Computed values

Calculations on barium strontium hafnium sulfide (BaSrHf3S8) (space group #8) with GGA-PBEsol yield a Voigt–Reuss–Hill shear modulus of 17.77 GPa, a Young's modulus (Voigt–Reuss–Hill average) of 48.03 GPa, a highest Γ-point phonon frequency of the simulation cell of 351.7 cm^-1, an energy relative to the composition-weighted average of Sr$_2$Hf$_3$S$_8$ and Ba$_2$Hf$_3$S$_8$ in their C2/m forms of 3.318 meV/atom, a Poisson's ratio from the Hill-averaged bulk and shear moduli of 0.351 and a v$_L$ (polycrystal) of 3.907 km/s.

Calculations on TaRu$_2$Pt (space group I-4m2, no. 119) with r²SCAN-L yield a ΔE$_f$ of -0.4 eV per atom.

With HSE12s, we obtain for Sc$_2$Ge (space group P4/nmm, no. 129) a density of states within about 0.2 eV of the Fermi energy of 0.352 states/eV per atom.

With PET-MAD-S 1.6 (machine-learned potential), we obtain for Hf$_2$GaSb$_3$ (space group P-4m2, no. 115) (remark: without LO-TO splitting) a highest Γ-point phonon frequency of 183 cm^-1.

With r2SCAN meta-GGA, we obtain for Al$_4$SbAs$_3$ (space group P2$_1$, no. 4) a calculated electronic band gap of 0.5 eV.

With HSE12s, we obtain for Y$_2$CrN (space group R-3m, no. 166) a polycrystalline transverse sound velocity of 2.925 km/s and an elastic-constant Debye temperature T$_D$ of 350.0 K.

Calculations on MgCdSi$_2$P$_4$ (space group I-4, no. 82) with PET-MAD-S 1.6 (machine-learned potential) yield an elastic stiffness coefficient c$_{44}$ of 53.26 GPa, a Poisson's ratio from the Hill-averaged bulk and shear moduli of 0.283, a v$_L$ (polycrystal) of 6.374 km/s, a polycrystalline transverse sound velocity of 3.505 km/s and an elastic-constant Debye temperature T$_D$ of 420.9 K.

With r2SCAN meta-GGA, we obtain for LaAg2Au2 (space group Immm) (remark: doubtful: the cell and its end members may not have kept one structure) an energy relative to the composition-weighted average of LaAu$_4$ and LaAg$_4$ in their I4/mmm forms of -47.24 meV/atom.

Calculations on Y2LuAlO6 (space group R-3) (+2% biaxial strain in the (10-10) plane, other dimensions held) with r²SCAN0+SOC yield a calculated electronic band gap of 6.9 eV.

With AM05, we obtain for L12 MnPt$_3$ (space group Pm-3m, no. 221) a mean atomic volume of 14 Å^3/atom. Experimentally, it has a volume of 14.83 Å³/atom (diffraction).

With AM05, we obtain for Ba$_5$Au$_2$O$_8$ (space group I4/mmm, no. 139) a m$_h$* (harmonic average over directions) of 1.695 mₑ.

Calculations on SeO$_2$ (space group P2$_1$2$_1$2$_1$, no. 19) with GGA-PBEsol yield a minimum optical phonon frequency ω$_{min}$ at the Γ point (imaginary modes negative) of 52.27 cm^-1.

Calculations on La$_2$Pd$_2$PNO$_2$ (space group P4mm, no. 99) with optPBE-vdW yield a density of states within about 0.2 eV of the Fermi energy of 0.313 states/eV per atom.

With GGA-PBEsol, we obtain for BeHg2Zn2Te5 (space group R3m) a ΔE$_f$ of -0.2 eV per atom.

Calculations on Ta$_2$Ti$_3$N$_5$ (space group P-6m2, no. 187) (with the lattice vectors of Ta$_2$W$_3$N$_5$) with r²SCAN+D3(BJ)-ATM yield a magnetic moment of 0.3 μB per atom.

Calculations on Zn2Ge2P2SbAs (space group P1) with r²SCAN+D3(BJ)-ATM yield a mean atomic volume of 22 Å^3/atom.